Simulation summary

We ran optPBE-vdW on Ru2Mn2ScLuSi2Ge2 (C222, #21) (superlattice with 1/1 periodicity) and found that its net magnetic moment is 0.5 μB/atom.

When MnCaO2 (P4/mmm, #123) (superlattice with 1/1 periodicity) is calculated with HSE06 (remark: not the ground state), the net magnetic moment is 1.2 μB/atom.

When Ga2Al2WCrTi4 (P2/m, #10) (superlattice with 2/2 periodicity) is calculated with PBEsol, the net magnetic moment is 0.2 μB/atom.

We ran r2SCAN on Ba2CrWNi2As4 (C222) (2 + 2 superlattice) and found that its net magnetic moment is 0.3 μB/atom.

When FeMo4 (I4/m, #87) is calculated with PBEsol, the net magnetic moment is 0.4 μB/atom.

When full-Heusler Co2TiSi is calculated with r2SCAN, the net magnetic moment is 0.5 μB/atom. In experiments on it, the saturation moment per atom is 0.49 μB (L2_1 Heusler, 5 K, SQUID magnetometry).

When MnRuAs2P2 (P2/m) (1 + 1 superlattice) is calculated with PBEsol+SOC, the net magnetic moment is 0.2 μB/atom.

We ran WC on MnCdSe2 (P-3m1) (1 + 1 superlattice) and found that its net magnetic moment is 1.2 μB/atom.

We ran r2SCAN on Al2Co3Ni (P4/mmm, #123) and found that its net magnetic moment is 0.5 μB/atom.

When NiPt2CoFe2 (P4mm, #99) is calculated with PBEsol, the net magnetic moment is 1.5 μB/atom.

When Ir2FeMnHf4 (P4/mmm, #123) (superlattice with 1/1 periodicity) is calculated with SCAN+rVV10, the net magnetic moment is 0.1 μB/atom.

When Ni6PtPd (P-6m2, #187) (superlattice with 1/1 periodicity) is calculated with PBEsol, the net magnetic moment is 0.6 μB/atom.

We ran r2SCAN on Ir7Ni2CoFe2 (Cmmm, #65) (superlattice with 1/1 periodicity) and found that its net magnetic moment is 0.8 μB/atom.

We ran r2SCAN+rVV10 on Ni4Ti (R-3m, #166) and found that its net magnetic moment is 0.4 μB/atom.

When GaAlZnCoSc4 (R-3m, #166) (superlattice with 2/2 periodicity) is calculated with PBEsol (remark: doubtful), the net magnetic moment is 0.1 μB/atom.

When Co4Rh (I4/m) is calculated with MS-B86bl, the net magnetic moment is 1.7 μB/atom.

We ran MS-PBEl on L12 Ni3Mn and found that its net magnetic moment is 1.4 μB/atom. When Ni3Mn (Pm-3m) is measured, the saturation moment per atom is 1.015 μB (ordered, annealed 3 weeks at 470 C, extrapolated to infinite field and 0 K, specific magnetization).

When Al2ZnCu4Mn (P4/mmm, #123) is calculated with vdW-DF-cx, the net magnetic moment is 0.4 μB/atom.

When CoMoWTi (Imm2, #44) is calculated with PBEsol, the net magnetic moment is 0.2 μB/atom.

We ran r2SCAN on Fe7ZrHf (Cm, #8) (superlattice with 1/1 periodicity) and found that its net magnetic moment is 1.7 μB/atom.

We ran r2SCAN on BaEuCu2Se2F2 (P4mm) (1 + 1 superlattice) and found that its net magnetic moment is 0.9 μB/atom.

We ran LDA on MnCrAs2 (Pmn2_1, #31) and found that its net magnetic moment is 0.8 μB/atom.

When GaInZnCu4Mn (P4/mmm, #123) (superlattice with 1/1 periodicity) is calculated with PBEsol, the net magnetic moment is 0.4 μB/atom.

We ran HSE06 on Mn2Rh2Co2AlGa (P-4m2) (2 + 2 superlattice) and found that its net magnetic moment is 1.3 μB/atom.

When Cu4Ni3Mo (P-4m2, #115) is calculated with BLYP, the net magnetic moment is 0.0 μB/atom.

We ran LDA on AgTi (Pmma, #51) (remark: doubtful: the result may owe much to the strain of another method's geometry) and found that its net magnetic moment is 0.4 μB/atom.

We ran r2SCAN-L on Na2ZnFeF6 (C2/m) (1 + 1 superlattice) and found that its net magnetic moment is 0.4 μB/atom.

When GaPtCoMn (F-43m, #216) is calculated with PBEsol, the net magnetic moment is 1.3 μB/atom.

We ran PBEsol on AuCuNi6 (P2/c, #13) (superlattice with 2/2 periodicity) (remark: doubtful: differences from other cells or methods may come from unequal k-meshes, smearings or other settings) and found that its net magnetic moment is 0.4 μB/atom.

We ran AM05 on FeCu3Se2S2 (Cmm2, #35) (superlattice with 1/1 periodicity) and found that its net magnetic moment is 0.4 μB/atom.

We ran v2-sregTM on AmLaI6 (P-6, #174) (superlattice with 1/1 periodicity) and found that its net magnetic moment is 0.8 μB/atom.

When NdCd (Pm-3m) is calculated with LDA+U (remark: doubtful: the run may have ended in a false, metastable or unconverged electronic or spin state), the net magnetic moment is 2.1 μB/atom.